First-principles data

Crystal  Symmetry  System  experiment  Functional  Result
Pd4PtHgSe  #123  -  -  r2SCAN, from the optical spectrum  intraband plasma frequency 3.33 eV
alpha-gallium oxide  #167  -  Ga2O3 (C2/m): volume = 10.44 Å³/atom (273 K, diffraction)  HSE06  volume per atom 10 A^3/atom
fluorite-type magnesium fluoride  -  -  MgF2 (P42/mnm): band gap = 12.4 eV (reflectance)  HSE06  calculated E_gap 8.7 eV
Mg9AgSi5  #82  -  -  isotropic Eliashberg theory in r2SCAN  superconducting Tc within the isotropic approximation to Eliashberg theory 0.0 K
SrZnOSe  #186  wavelength: 1064  -  at 1064 nm, r2SCAN carried to HSE06's gap by Miller's rule  largest effective nonlinear optical coefficient d_eff under phase matching at 1064 nm 0.55 pm/V; squared phase-matched non-linear coefficient over refractive index cubed at 1064 nm 0.03 pm²/V²; powder d_eff (λ = 1064 nm) 2.49 pm/V; maximum SHG coefficient d for parallel pump and harmonic polarizations at 1064 nm 5.02 pm/V
cotunnite-type barium bromide chloride  -  -  -  r2SCAN+rVV10  low-frequency dielectric constant 8
Ag2AlIO6  #225  -  -  r²SCAN  density 7.08 g/cm3; energy above the lowest-energy combination of other phases 199 meV/atom; cohesive energy Ec 3.60 eV/atom
Ba2Cd2OS3  Pmc21  -  -  r²SCAN  volume per atom 25 A^3/atom
CrSeS  #12  -  -  r2SCANh  electronic band gap (r2SCANh hybrid meta-GGA) 0.99 eV; Eg,dir − Eg (r2SCANh) 0.00 eV
CCTO (calcium copper titanate)  -  -  smallest direct gap = 2.2 eV (powder, optical absorption at room temperature)  r2SCAN+U  calculated direct band gap 1.36 eV
SiAsCl  #31  -  -  r2SCAN+rVV10  min ω_opt(Γ) 40 cm-1; top of the phonon spectrum at Γ with the LO–TO correction applied 580 cm-1
Li2NiGe3  P63/mmc  -  -  r²SCAN  density 5.24 g/cm3; energy above the lowest-energy combination of other phases 48 meV/atom; cohesive energy Ec 3.48 eV/atom; electronic density of states at the Fermi level N(EF) 0.19 per eV per atom